Calculated properties

monoclinic Al2As7Ga6P in Cm by GFN1-xTB (tight binding) -> speed of sound (longitudinal, polycrystalline) 4.556 km/s, shear sound speed (polycrystalline) 2.525 km/s, θ_D from elastic constants 293.6 K
monoclinic HfTiO4 (hafnium titanium oxide) in P21/m, Ti-site Pd (PdTi), 1 in 4 by DFT (PBE) (remark: doubtful) -> computed maximum bandgap in the neighbourhood of the Fermi energy 0.913 eV [measured: HfTiO4 (orthorhombic, Pbcn): optical gap 3.42 eV (film, as deposited, indirect allowed transition, XPS Hf:Ti 0.48:0.52, optical absorption)]
MoPt2-type Ni2V by DFT-LDA -> electronic DOS in a window of about ±0.2 eV centered on the Fermi energy 0.898 states/eV per atom, Fermi velocity averaged over the Fermi surface 3.360 10⁵ m/s
orthorhombic HfTiN (hafnium titanium nitride) in Cmmm, (010) surface plane, 15.0 Å film by MACE-MPA-0 (machine-learned potential) -> surface energy per unit area 2.33 J/m2
monoclinic ZrTi2N3 (zirconium titanium nitride) in P2/m by DFT (PBEsol) -> electronic DOS in a window of about ±0.4 eV centered on the Fermi energy 0.403 states/eV per atom
rhombohedral AlBSb2 in R3m, neutral Al antisite on the B site (AlB), 28-atom cell, from the pure elements by DFT (PBEsol) -> defect formation enthalpy ΔH_f -1.65 eV
orthorhombic GeO16SiSn6 in Immm by MACE-MPA-0 (machine-learned potential) -> formation energy -1.89 eV atom⁻¹
rhombohedral C3Si in R3m, C-site N (NC) (next to 3 C and 1 Si), under -0.75% of biaxial strain in the (0001) plane ({111} on the underlying cubic axes), 1 in 21 by mBJ -> net μ_spin per cell 1 μ_B, largest atomic spin magnetic moment 0.446 μ_B
CuAu-I-type MnPt(101) surface, 8.9 Å film by r2SCAN meta-GGA (remark: not the ground state) -> vacuum work function 4.63 eV
tetragonal MgCdO2 (magnesium cadmium oxide) in P4/mmm by DFT-LDA (remark: doubtful: it includes the strain energy of another functional's geometry) -> formation energy referenced to the Fm-3m phases of MgO and CdO 135.9 meV per atom
orthorhombic CuGaS2 (copper gallium sulfide) in Pmn21, (100) surface plane, 3.8 Å film by PBE+D3 -> E_vac − E_VBM 5.18 eV
cuprite-type Ag2O(111) surface, 5.4 Å film by DFT (PBEsol) -> E_vac − E_VBM 5.41 eV
tetragonal YInN2 (yttrium indium nitride) in P4/mmm, (110) surface plane, 7.2 Å film by r2SCAN meta-GGA -> vacuum work function 3.82 eV
trigonal MgCd2O3 (magnesium cadmium oxide) in P3m1, (11-20) surface plane, 5.1 Å film by RPBE -> E_vac − E_VBM 5.33 eV
Ti, thin film exposing the (001) face, about 12 Å thick, with Fe for the outermost Ti by DFT-LDA -> net spin moment 0.63 μB per atom
cubic O2Sn in Pa-3, Sn-site In (InSn), 1 in 8 by revPBE (remark: doubtful: it includes the strain energy of another functional's geometry) -> ΔE_sub 1.85 eV
hcp Ni in P63/mmc by DFT (PBEsol) -> electronic DOS in a window of about ±0.2 eV centered on the Fermi energy 2.052 states/eV per atom, Fermi velocity averaged over the Fermi surface 2.088 10⁵ m/s, spin polarisation near the Fermi level -83.29 %, largest atomic spin magnetic moment 0.662 μ_B [measured: Ni (Fm-3m): ordered moment 0.62 μB (for Ni, neutron scattering)]
rhombohedral COSc2(10-10) surface in R-3m, 3.7 Å film by DFT-LDA -> electronic DOS in a window of about ±0.2 eV centered on the Fermi energy 0.559 states/eV per atom
cubic FeCo3 intermetallic in Pm-3m, (111) surface plane, 6.0 Å film by r2SCAN meta-GGA -> computed energy gap 0.00 eV
orthorhombic TiWO5 (titanium tungsten oxide) in Pmn21, (100) surface plane, 5.7 Å film by DFT (PBEsol) -> conduction band minimum below the vacuum level 5.40 eV
trigonal Ga2AlSb3 (gallium aluminum antimonide) in P3m1, (11-20) surface plane, 8.8 Å film by DFT (PBE) -> computed E_g^dir 0.977 eV
Li10PNCl4 in Pm by DFT (PBE) -> formation energy referenced to the P2/m phases of Li5NCl2 and Li5PCl2 13.44 meV per atom
cubic LiAlF4 (lithium aluminum fluoride) in P-43m by vdW-DF-cx -> formation energy -3.30 eV atom⁻¹
monoclinic Hf3Nb2C5 (hafnium niobium carbide) in C2/m, neutral vacant Nb site (VNb), 30-atom cell by r2SCAN meta-GGA -> electronic DOS in a window of about ±0.4 eV centered on the Fermi energy 0.266 states/eV per atom